Calculated properties

In experiments on unstrained BaZrO3 (Pm-3m), the volume is 14.73 Å³/atom (diffraction). We ran RPBE on cubic BaZrO3 (Pm-3m) (-2% uniaxial strain along [111]) and found that its volume is 15 Å³/atom.
When Zr4CoAu intermetallic (I422) is calculated with EAM (force field), the volume is 21 Å³/atom.
When TaSnS4 (Cmmm) is calculated with PBEsol, the volume is 22 Å³/atom.
We ran PBEsol on the sodium lithium niobium oxide Na3LiNb4O12 (C2) (-0.75% biaxial strain in the (001) plane) and found that its volume is 13 Å³/atom.
When the lead hafnium titanium oxide Pb2HfTiO6 (Pmm2) (+0.8% biaxial strain in the (001) plane) is calculated with PBEsol, the volume is 13 Å³/atom.
When GaAlN2 (P3m1) (-1.5% biaxial strain in the (0001) plane) is calculated with PBEsol, the volume is 11 Å³/atom.
We ran PBE on the manganese cobalt aluminum silicide MnCoAlSi (F-43m) (+1.5% uniaxial strain along [111]) and found that its volume is 11 Å³/atom.
When the indium aluminum phosphide InAlP2 (P-4m2) is calculated with PET-OMat-S+D3(BJ) (machine-learned potential), the volume is 23 Å³/atom.
We ran SevenNet-l3i5 (machine-learned potential) on GaB3As2Sb2 (P3m1) (-0.8% uniaxial strain along [0001]) and found that its volume is 18 Å³/atom.
When TiWO5 (I4mm) is calculated with PBEsol, the volume is 17 Å³/atom.
When AlB3N4 (Pmm2) (at 4.5 GPa) is calculated with GFN1-xTB (tight binding), the volume is 9 Å³/atom.
When CGeSn2 (Cm) is calculated with PBEsol, the volume is 21 Å³/atom.